DFT results

At the PBE level, a tetragonal magnesium monoxide(100) slab (P42/mnm) (11.1 Å slab) shows an ionization potential of 5.48 eV. Measurements on MgO (rock-salt, Fm-3m) find an ionisation energy of 6.7 eV ((100) face). According to PBEsol, a Va_Hg^0 center in monoclinic Mg3HgS3Se (Pm) (32 atoms per supercell) has a mean outward shift of the defect site's first shell of neighbours of -0.407 Å and a largest shift of a host atom of 0.856 Å. At the r2SCAN+D3(BJ) level, a (11-20) film of GaAlAs2 (about 10 Å thick ({110} on the underlying cubic axes), with P for the outermost As) shows a computed band gap of 1.15 eV. According to PBEsol, a Va_Cr^0 center in tetragonal Ti3CrN4 (P4/mmm) (relative to the pure elements, supercell of 32 atoms) has a formation energy of 0.68 eV. At the r²SCAN level, monoclinic Ti2SiGe (C2/m) shows a formation energy of -0.50 eV per atom. At the PBE level, a Se_i^0 center in trigonal Al4Se3S (P3m1) (relative to the pure elements, supercell of 32 atoms) (remark: doubtful: it includes the strain energy of another functional's geometry) shows a formation energy of 0.03 eV. According to r²SCAN, a S_N center (site 3 of 4) in α-trigermanium tetranitride (sublattice concentration 1/16) has a net spin moment of the cell of 1 μB and a largest spin moment on one atom of 0.136 μB. At the HSE06+D3(BJ) level, trigonal In2GaAs3 (P3m1) shows a computed smallest direct gap of 0.413 eV. According to PBE0@PBE, a baddeleyite-type NbNO(001) slab (P21/c) (7.6 Å slab) has a computed smallest direct gap of 3.711 eV. In the lab, NbNO (P21/c) shows a band gap of 2.1 eV (film). According to PBEsol, FeCoNi (Imm2) has a volume of 10.7 Å³ per atom. According to WC, a H_i^0 center in A15 Mo3Al (Pm-3n) (32 atoms per supercell) has a density of states within about 0.4 eV of the Fermi level of 0.455 states/eV per atom. According to PBE, cubic Cd4Se3S (P-43m) (remark: doubtful: it includes the strain energy of another functional's geometry) has an energy of mixing from CdSe and CdS in the F-43m structure of 4.309 meV/atom. At the PBE level, Ti substituting for Zr (site 2 of 2) in Hf2Zr2NbN5 (R3m) (25% Ti) shows a lattice constant a of 3.198 Å, a lattice constant c of 38.85 Å, a mean distance from the doped site to its 6 nearest neighbours of 2.201 Å and a change in volume per atom of -2.041 %. According to SCAN, the (0001) surface of alpha-Ti (P63/mmc) (18.6 Å film) has a work function of 4.56 eV. In the lab, it shows a work function of 4.45 eV (hcp, (0001) face). At the revTPSS level, a 2D sheet of monoclinic ZrSnS4 (P2/m) (2 monolayers) shows a computed band gap of 0.26 eV. According to PBE, a neutral In-on-Al antisite in In2AlAs3 (Cm) (30-atom cell) has a computed gap between filled and empty levels of 0.091 eV. At the PBE+D3(BJ) level, monoclinic VSnSSe3 (Cm) shows a net magnetic moment of 0.10 μB per atom. According to HSE06, Nb substituting for W in a sheet of WSe2 (11.1% Nb) has a work function of 5.59 eV. At the PBE+D3(BJ) level, a sheet of Ni2SeTe (P4mm) (2 layers) shows a density of states within about 0.2 eV of the Fermi level of 1.075 states/eV per atom. According to optB86b-vdW+U, K4MgNi3F12 (Im-3m) (remark: not the ground state; doubtful: it includes the strain energy of another functional's geometry) has an energy of mixing from KNiF3 and KMgF3 in the Pm-3m structure of -2.095 meV/atom. According to PBEsol, an Al_Ge center (site 4 of 4) in monoclinic Pt2GeSi (Pm) (sublattice concentration 1/8) (remark: doubtful: the average over energy may be far from the value at the Fermi level itself, and can even change the other way) has a density of states within about 0.4 eV of the Fermi level of 0.242 states/eV per atom. According to PBEsol, tetragonal Mn2CoCuSb2 (P-4m2) has a net magnetic moment of 1.33 μB per atom. At the LDA level, Ba6PbSnO2 (P4/mmm) shows a density of 6.362 g/cm³, a mean distance to the nearest neighbour of 2.902 Å, a lattice constant a of 5.362 Å, a lattice constant c of 10.73 Å and a mean distance from Ba to its 2 nearest neighbours of 2.681 Å. According to PBE, ScInN2 (C2/m) has a computed smallest direct gap of 1.467 eV.